Calculated properties

When AuIn2 (Fm-3m) is measured, the volume is 22.91 Å³/atom (diffraction). AuIn₂ (Fm-3m) was studied in r²SCAN+D4, where its volume equals 23.3 Å³/atom.
As measured, Bi2Ge3O9 (P63/m) has a volume of 14.86 Å³/atom (diffraction). Within MS2, Bi₂Ge₃O₉ (P6₃/m) is found to have a volume of 15.0 Å³/atom.
Within RPBE, 7M-calcium pyrotantalate is found to have a formation energy of -2.87 eV/atom.
Experimentally, Si3N4 (Fd-3m) has a formation enthalpy of -776 kJ/mol (powder, oxide melt drop solution calorimetry). gamma-trisilicon tetranitride was studied in LAK, where its formation energy equals -0.98 eV/atom.